Calculated properties

With r²SCAN, we obtain for manganese iron zinc silicide (Mn6FeZnSi2) (I4/m) a volume of 12.3 Å³/atom. With r2SCAN+rVV10, we obtain for Ca2Lu2S5 (Amm2) a volume of 22.8 Å³/atom. With r²SCAN, we obtain for MgMn3CoNi3 (R-3m) a volume of 12.4 Å³/atom. With r2SCAN+rVV10, we obtain for antifluorite Mg2Sn (Fm-3m) a volume of 25.5 Å³/atom. When it is measured, the volume is 25.80 Å³/atom (diffraction). With r²SCAN, we obtain for VCoAsTe (P3m1) a volume of 17.8 Å³/atom. Calculations on cesium chromium chloride (Cs2CrCl6) (I4/mmm) with r2SCAN+U+rVV10 yield a volume of 28.5 Å³/atom. Calculations on BaMgF4 (Cmc21) with PBE0 yield a volume of 14.8 Å³/atom. When it is measured, the volume is 14.44 Å³/atom (100 K, diffraction). Calculations on copper aluminum chromium oxide (Cu2AlCrO4) (R-3m) with r2SCAN+U yield a volume of 10.4 Å³/atom. With r2SCAN+U+rVV10, we obtain for manganese indium vanadium iodide (MnIn2VI6) (P21/c) a volume of 34.3 Å³/atom. Calculations on LiIrH8 (P42/n) with r²SCAN yield a volume of 8.8 Å³/atom. With r2SCAN+U, we obtain for iron tantalum oxide (FeTaO4) (I41md) a volume of 11.1 Å³/atom. With r²SCAN, we obtain for LaMg4Cu (P-62m) a volume of 23.3 Å³/atom. Calculations on TlGaF4 (I4/mcm) with GGA-PBE yield a volume of 15.8 Å³/atom. With r2SCAN+U+rVV10, we obtain for lead iron uranium oxide (PbFeU6O16) (Fm-3m) a volume of 12.8 Å³/atom. With r2SCAN+U, we obtain for Tl2MnPdF6 (P4/mmm) a volume of 15.6 Å³/atom. Calculations on melilite-type Na2LiBe2F7 with r²SCAN yield a volume of 11.3 Å³/atom. Experimentally, it has a volume of 11.63 Å³/atom (diffraction). With HSE06+D3, we obtain for Pt2 S6 Si1 (P-31m) a volume of 17.6 Å³/atom. Calculations on strontium iron phosphide (Sr2FeP2) (Ibam) with r²SCAN yield a volume of 24.6 Å³/atom. Calculations on calcium ruthenium zinc germanide (CaRu4Zn2Ge2) (I4/mmm) with r²SCAN yield a volume of 16.0 Å³/atom. Calculations on Mn1 O9 P3 Tl1 (Pnma) with r²SCAN yield a volume of 15.2 Å³/atom. Calculations on lithium lead bromide (LiPbBr3) (Cmcm) with r²SCAN yield a volume of 26.7 Å³/atom. With r²SCAN, we obtain for MgIn2S4 (Fd-3m) a volume of 22.5 Å³/atom. Measurements on it find a volume of 21.80 Å³/atom (diffraction). With r²SCAN, we obtain for lithium magnesium manganese oxide (LiMgMn6O8) (Fm-3m) a volume of 10.2 Å³/atom. Calculations on Na1 O6 Sc1 Si2 (Pbcn) with r²SCAN yield a volume of 11.4 Å³/atom. Measurements on Na1 O6 Sc1 Si2 (C2/c) find a volume of 11.38 Å³/atom (298 K, diffraction).